First-principles data

We ran r2SCAN+rVV10 on Na2Ba2OTe2 (Pccm) and found that its volume is 32.1 Å³/atom.
We ran DFT (r2SCAN) on Pt₂Lu (Fd3̄m) and found that its shear modulus is 80 GPa and its Young's modulus is 211 GPa.
When Hf₂LuCsO₆ (P3̄1m) is calculated with r2SCAN+rVV10, the volume is 19.5 Å³/atom.
When half-Heusler RhScTe is calculated with hybrid DFT (HSE06), the calculated band gap is 1.00 eV.
When Pb₂TeO₅ (C2/c) is calculated with DFT (r2SCAN), the volume is 14.8 Å³/atom. Measurements on it find a volume of 14.66 Å³/atom (diffraction).
When GaLa₂Ge₂ (Immm) is calculated with DFT (r2SCAN), the energy of formation is -0.78 eV/atom.
We ran DFT (r2SCAN) on ReSi₂N₄ (R3m) and found that its energy of formation is -0.74 eV/atom.
When CuK₂BN₂ (I4/mmm) is calculated with DFT (r2SCAN), the net moment is 0.00 μB/atom.
We ran DFT (r2SCAN) on Mn2RhSb3 (P6322) and found that its net moment is 0.00 μB/atom.
We ran DFT (r2SCAN) on Ti₂Cs₂O₅ (P4̄3m) and found that its net moment is 0.00 μB/atom.
We ran r2SCAN+U on V₄BeO₈ (F4̄3m) and found that its density is 4.40 g/cm³ and its energy above competing phases is 148 meV/atom.
We ran DFT (PBE) on zinc-blende MnSe and found that its volume is 24.4 Å³/atom. In the lab, MnSe (F-43m) shows a volume of 24.64 Å³/atom (diffraction).